- BiFeO3 (Cm): r²SCAN+U maximum local magnetic moment 3.76 μ_B, net magnetization 0.00 T, energy advantage of parallel spin alignment over the best alternative arrangement -150 meV per magnetic atom; vs lab value: BiFeO3 (R3c): saturation magnetisation 0.0146 T (nanostructure, 300 K, weak ferromagnetism, nanocrystalline film, from hysteresis loop); BiFeO3 (R3c): ordered moment 3.9 μB (for Fe, give or take 0.2, including the spin that spreads onto neighbouring oxygen, at 5 K, by inelastic neutron scattering, on a single crystal)
- Gd2WO6 (P212121): r²SCAN (remark: the magnetic order is undecided) maximum local magnetic moment 6.87 μ_B, net magnetization 0.00 T, energy advantage of parallel spin alignment over the best alternative arrangement -1 meV per magnetic atom
- Mg$_2$MnCu$_3$Sb$_2$As (Imm2): r²SCAN maximum local magnetic moment 4.18 μ_B, net magnetization 0.00 T, magnitude of the spin polarisation P at the Fermi energy 0.00 %, energy advantage of parallel spin alignment over the best alternative arrangement -30 meV per magnetic atom
- MnGe$_5$Te$_6$Se (R3m): r²SCAN (remark: the magnetic order is undecided) maximum local magnetic moment 4.10 μ_B, net magnetization 0.00 T, magnitude of the spin polarisation P at the Fermi energy 0.00 %, energy advantage of parallel spin alignment over the best alternative arrangement -2 meV per magnetic atom
- columbite MnNb$_2$O$_6$: r²SCAN+U maximum local magnetic moment 4.21 μ_B, net magnetization 0.00 T, energy advantage of parallel spin alignment over the best alternative arrangement -1 meV per magnetic atom
- AgScV$_2$Te$_4$ (P2/m): r²SCAN maximum local magnetic moment 2.58 μ_B, net magnetization 0.00 T, energy advantage of parallel spin alignment over the best alternative arrangement -103 meV per magnetic atom
- ScMn (P4/mmm): r²SCAN (remark: the magnetic order is undecided) maximum local magnetic moment 3.96 μ_B, net magnetization 0.00 T, magnitude of the spin polarisation P at the Fermi energy 0.00 %, energy advantage of parallel spin alignment over the best alternative arrangement -3 meV per magnetic atom
- Na$_2$WMoO$_6$ (Fm-3m): r²SCAN (remark: the magnetic order is undecided) maximum local magnetic moment 0.18 μ_B, net magnetization 0.04 T, magnitude of the spin polarisation P at the Fermi energy 13 %
- Cu$_2$NiSnO$_4$ (P2/m): r²SCAN+U maximum local magnetic moment 1.69 μ_B, net magnetization 0.00 T, energy advantage of parallel spin alignment over the best alternative arrangement -4 meV per magnetic atom
- LaLuV$_2$O$_6$ (Pmn2$_1$): r²SCAN+U maximum local magnetic moment 1.45 μ_B, net magnetization 0.00 T, energy advantage of parallel spin alignment over the best alternative arrangement -31 meV per magnetic atom
- RbIrTaO$_6$ (P4$_1$22): r²SCAN maximum local magnetic moment 1.06 μ_B, net magnetization 0.00 T, energy advantage of parallel spin alignment over the best alternative arrangement -4 meV per magnetic atom
- Ba$_5$Nb$_2$O$_9$ (I4/mmm): r²SCAN (remark: the magnetic order is undecided) maximum local magnetic moment 0.31 μ_B, net magnetization 0.00 T, magnitude of the spin polarisation P at the Fermi energy 0.00 %, energy advantage of parallel spin alignment over the best alternative arrangement -4 meV per magnetic atom
- CdI2-type CoO$_2$: r²SCAN+U+rVV10 (remark: the magnetic order is undecided) maximum local magnetic moment 1.04 μ_B, net magnetization 0.00 T
- Mg$_2$CoRhO$_6$ (R3): r²SCAN maximum local magnetic moment 0.62 μ_B, net magnetization 0.24 T, magnitude of the spin polarisation P at the Fermi energy 100 %, energy advantage of parallel spin alignment over the best alternative arrangement 22 meV per magnetic atom
- Mg$_2$VN$_2$ (P-3m1): r²SCAN maximum local magnetic moment 0.99 μ_B, net magnetization 0.00 T, magnitude of the spin polarisation P at the Fermi energy 0.00 %, energy advantage of parallel spin alignment over the best alternative arrangement -11 meV per magnetic atom
- MnZr(BO$_3$)$_2$ (R-3): r²SCAN+U maximum local magnetic moment 4.33 μ_B, net magnetization 0.00 T, energy advantage of parallel spin alignment over the best alternative arrangement -1 meV per magnetic atom